DFT results

TiPdIn (Cmcm)
functional: MACE-MPA-0 (machine-learned potential)
lowest optical phonon frequency at Γ (imaginary shown as negative): 88.43 cm⁻¹

InAl5P4As2 (P3m1)
functional: GFN1-xTB (tight binding)
lowest optical phonon frequency at Γ (imaginary shown as negative): 24.16 cm⁻¹

La3Bi6SbAs2 (C2/m), -0.5% biaxial strain in the (010) plane
functional: GGA-PBEsol
lowest optical phonon frequency at Γ (imaginary shown as negative): 26.06 cm⁻¹

magnesium metasilicate post-perovskite, +2% uniaxial strain along [010]
functional: GGA-PBEsol
lowest optical phonon frequency at Γ (imaginary shown as negative): 190.4 cm⁻¹
ε_∞ (isotropic average): 3.438
polarization-averaged long-wavelength refractive index: 1.854
observed: unstrained MgSiO3 (Pbca): electronic permittivity = 2.76 (along a, 60 K, polarised infrared reflectance); unstrained MgSiO3 (clinoenstatite): refractive index = 1.654 (at 589 nm, single listed index)

NiSi2 (Fm-3m), +2.4% biaxial strain in the (111) plane
functional: r²SCAN
lowest optical phonon frequency at Γ (imaginary shown as negative): 284.3 cm⁻¹
phonon-induced electrical resistivity parallel to the basal plane at 300 K: 11.35 μΩ-cm
e-ph resistivity at 300 K (I ∥ c): 12.42 μΩ-cm
electron-phonon interaction constant lambda: 0.284
mean free path l_e of conduction electrons at 300 K: 13.08 nm
observed: unstrained NiSi2 (Fm-3m): resistivity = 50 μΩ cm, resistivity = 50 μΩ cm (approximate)

Sc2RuPd (P4/mmm), on the lattice of Sc2RuNi
functional: r²SCAN
remark: doubtful: differences from other cells or methods may come from unequal k-meshes, smearings or other settings
lowest optical phonon frequency at Γ (imaginary shown as negative): 143.3 cm⁻¹

Rh5Zn (P4/mmm)
functional: GGA-PBEsol
lowest optical phonon frequency at Γ (imaginary shown as negative): 91.25 cm⁻¹

Heusler NbRu2Al, +0.8% uniaxial strain along [001]
functional: GGA-PBEsol
lowest optical phonon frequency at Γ (imaginary shown as negative): 199.3 cm⁻¹

RuRh2Pt (I-4m2), +0.5% uniaxial strain along [001]
functional: GGA-PBEsol
lowest optical phonon frequency at Γ (imaginary shown as negative): 163.4 cm⁻¹

IrAsTe (Pmn21), -1% biaxial strain in the (100) plane
functional: GGA-PBEsol
lowest optical phonon frequency at Γ (imaginary shown as negative): 96.05 cm⁻¹

TlTeS (P1), +2.25% biaxial strain in the (001) plane
functional: r²SCAN
lowest optical phonon frequency at Γ (imaginary shown as negative): 31.40 cm⁻¹

BaLaSn2Ge2 (P-3m1)
functional: GGA-PBEsol
lowest optical phonon frequency at Γ (imaginary shown as negative): 63.92 cm⁻¹

P-Ti3AlC
functional: PET-OMat-S (machine-learned potential)
lowest optical phonon frequency at Γ (imaginary shown as negative): 225.3 cm⁻¹

La2Pt2Al (Immm)
functional: HISS
lowest optical phonon frequency at Γ (imaginary shown as negative): 81.29 cm⁻¹

LiCaP (P6_3/mmc)
functional: GGA-PBEsol
lowest optical phonon frequency at Γ (imaginary shown as negative): 90.32 cm⁻¹

beta-magnesium silver antimonide, +1.5% biaxial strain in the (100) plane
functional: HSE
lowest optical phonon frequency at Γ (imaginary shown as negative): 41.30 cm⁻¹

Ta4TiN5 (P-6m2)
functional: GGA-PBEsol
lowest optical phonon frequency at Γ (imaginary shown as negative): 81.12 cm⁻¹
phonon-induced electrical resistivity parallel to the basal plane at 300 K: 21.06 μΩ-cm
e-ph resistivity at 300 K (I ∥ c): 121.9 μΩ-cm
electron-phonon interaction constant lambda: 0.263
mean free path l_e of conduction electrons at 300 K: 14.56 nm

HfZrAu2 (Pmmm)
functional: PET-OMAD-S (machine-learned potential)
lowest optical phonon frequency at Γ (imaginary shown as negative): 68.31 cm⁻¹

Li7O2I3 (I4/mmm), on the lattice of Li7O2Br3
functional: GGA-PBEsol
lowest optical phonon frequency at Γ (imaginary shown as negative): 76.34 cm⁻¹

L12 TiPd3 (Pm-3m), +0.75% biaxial strain in the (111) plane
functional: GGA-PBEsol
lowest optical phonon frequency at Γ (imaginary shown as negative): 137.9 cm⁻¹

Heusler NbNi2Sn
functional: GGA-PBEsol
lowest optical phonon frequency at Γ (imaginary shown as negative): 119.1 cm⁻¹

In6As5Sb (Pmm2)
functional: GFN1-xTB (tight binding)
lowest optical phonon frequency at Γ (imaginary shown as negative): -29.25 cm⁻¹

ZnFeSb (P4/nmm)
functional: r²SCAN
remark: doubtful: a missing or small moment may come from starting with too little spin, or none
lowest optical phonon frequency at Γ (imaginary shown as negative): 110.9 cm⁻¹

HfNiSi4 (R-3m)
functional: PET-OMat-S (machine-learned potential)
lowest optical phonon frequency at Γ (imaginary shown as negative): 111.3 cm⁻¹